| compound | space group | case | theory | remark | result | experiment |
|---|---|---|---|---|---|---|
| Pb3SnTe4 | C2/m | - | HISS | - | calculated minimum vertical band gap 0.957 eV | - |
| IrNiSn4 | P4/mmm | - | HISS | - | average volume per atom 20.2 Å³/atom | - |
| RuCuAl6 | Cmmm | - | PBEsol | - | density of electronic states g(E) within roughly 0.2 eV on either side of the Fermi level 0.391 states/eV per atom | - |
| LaNaSeTe | R-3m | - | SevenNet-l3i5 (machine-learned potential) | - | elastic modulus C44 15.97 GPa; VRH Poisson's ratio 0.365; longitudinal sound velocity v_l (polycrystalline) 3.248 km/s; speed of sound (shear waves, polycrystal) 1.497 km/s; Debye temperature derived from elastic moduli 157.2 K | - |
| GeSiC | Imm2 | - | vdW-DF-cx | - | calculated bandgap energy 0.00 eV | - |
| BeH2 | I-42d | -3.6% [100] uniaxial strain | optB86b-vdW | - | average volume per atom 7.7 Å³/atom | unstrained BeH2 (Ibam): volume 8.09 Å³/atom (diffraction) |
| La4Rh4PbSi3 | I4mm | - | PET-MAD-S 1.6 (machine-learned potential) | without LO-TO splitting | highest Γ-point phonon frequency 294 cm⁻¹ | - |
| CsSbI6 | R-3m | - | PBEsol | - | isotropic shear modulus μ (Hill approximation) 6.42 GPa; E_Hill 17.04 GPa; VRH Poisson's ratio 0.326; longitudinal sound velocity v_l (polycrystalline) 2.233 km/s; speed of sound (shear waves, polycrystal) 1.135 km/s; Debye temperature derived from elastic moduli 108.7 K | - |
| Ca4Sn3As5 | Cm | - | r2SCAN | - | average distance between Sn and its 12 nearest neighbours 3.356 Å; average distance between As and its 12 nearest neighbours 3.350 Å | - |
| RbK3S2 | P-4m2 | - | r2SCAN | without LO-TO splitting | highest Γ-point phonon frequency 188 cm⁻¹ | - |
| AgGaSO5 | C2/c | - | r2SCAN | - | average volume per atom 11.7 Å³/atom | - |
| TeSe2 | C2/m | -1% [001] uniaxial strain | optB86b-vdW | doubtful: it relaxed to a cell whose proportions differ from the given one's by over 8%; without LO-TO splitting | highest Γ-point phonon frequency 175 cm⁻¹ | - |
| CsAgMgTe2 | I-4m2 | +3% strain along the [100] axis, no transverse cell relaxation | PBEsol | - | elastic strain energy 4.422 meV/atom; stress along the uniaxial loading direction (positive for tension) 1.456 GPa | - |
| InTaO4 | F-43m | - | B3LYP | - | minimum optical phonon frequency ω_min at the Γ point (imaginary modes negative) 37.07 cm⁻¹ | - |
| Li2YBiTe4 | P2/m | - | HSE06 | - | average volume per atom 29.0 Å³/atom | - |
| chalcopyrite CuGaTe2 | - | +3% strain along the [110] axis, no transverse cell relaxation | DD-PBE0 | - | calculated minimum vertical band gap 0.724 eV | CuGaTe2 (I-42d): band gap 1.24 eV (300 K, p-type) |